DFT results

NaAg2AlCl6 (space group R3, No. 146) / r2SCAN meta-GGA / volume per atom: 22.4 Å3/atom
L12 TiAl3 / HSE06 hybrid DFT (remark: without LO-TO splitting) / maximum zone-center phonon frequency (no LO-TO splitting): 354 cm⁻¹
MgNb2O6 (space group P21/c, No. 14) / HLE17 / calculated bandgap: 3.13 eV [measured: MgNb2O6 (Pbcn): optical gap 4.2 eV (single crystal, 15 K, optical absorption edge)]
CdZn4Te5 (space group P3m1, No. 156), +2% biaxial strain in the (0001) plane, other dimensions held / r2SCAN meta-GGA (remark: without LO-TO splitting) / maximum zone-center phonon frequency (no LO-TO splitting): 192 cm⁻¹
LaPdSi (space group I41md, No. 109), +1.5% uniaxial strain along [110] / r2SCAN meta-GGA / frequency of the lowest Γ-point optical mode (negative values denote imaginary frequencies): 71.96 cm⁻¹
TaMo3Se7Te (space group P3m1, No. 156), at 3 GPa / rVV10 / frequency of the lowest Γ-point optical mode (negative values denote imaginary frequencies): 19.67 cm⁻¹
Pt2Ni4Al3Ge3 (space group I4/mmm, No. 139) / r2SCAN meta-GGA / volume per atom: 13.0 Å3/atom
PbGe3Te8 (space group P422) / PET-MAD-S 1.6 (machine-learned potential) (remark: doubtful: the cell and its end members may not have kept one structure) / energy of mixing ΔE_mix (reference states: PbTe2 and GeTe2, both in space group I4/mcm): 10.38 meV/atom
GaIn4BAs6 (space group Cm, No. 8) / GAM / E_form: 0.07 eV atom⁻¹
Ca2Sn3O8 (space group C2/m, No. 12), -1% uniaxial strain along [010] / HSE06+BSE / refractive index n at 589 nm with electron-hole interaction: 1.942
TiSi2C3 (space group P3m1) / DFT-LDA / hole eff. mass (directional harmonic avg.): 0.721 m0
BaCuAgO2 (space group C2/c, No. 15) / r2SCAN+rVV10 / E_form: -1.43 eV atom⁻¹